First-principles data

1. MgGa₂Te₄ (Ama2): revTPSS average volume per atom 32.4 Å³ per atom
2. ScInS₂ (R3̄m): DFT-LDA average volume per atom 20.7 Å³ per atom
3. B1 titanium(IV) carbide, -0.5% uniaxial strain along [110]: GFN1-xTB (tight binding) average volume per atom 9.8 Å³ per atom [experiment: unstrained TiC (Fm-3m): volume 10.13 Å³/atom (diffraction)]
4. WRuCo4 (F-43m): rMS-RPBEl (remark: doubtful) average volume per atom 11.8 Å³ per atom
5. SiF4 (C2/c): vdW-DF-C09 average volume per atom 11.7 Å³ per atom [experiment: SiF4 (I-43m): volume 15.83 Å³/atom (diffraction)]
6. NbPdSi (Pnma), -1% biaxial strain in the (001) plane: HSE06 hybrid DFT average volume per atom 14.8 Å³ per atom
7. Sc₄ZrZn₅ (P4/mmm): BEEF-vdW average volume per atom 18.9 Å³ per atom
8. discandium carbide (P3̄m1), -0.75% biaxial strain in the (0001) plane: r2SCAN+rVV10 average volume per atom 17.6 Å³ per atom
9. Ta3VN5 (Cm): DFT (PBEsol) average volume per atom 10.6 Å³ per atom
10. IrAl₈ (I4/mmm), -0.75% biaxial strain in the (110) plane: HISS average volume per atom 15.1 Å³ per atom
11. Ba₂Pd₄AuP₃ (P4̄m2): SevenNet-l3i5 (machine-learned potential) average volume per atom 20.7 Å³ per atom
12. CrFe₄Rh (F4̄3m): SevenNet-0 (machine-learned potential) average volume per atom 11.4 Å³ per atom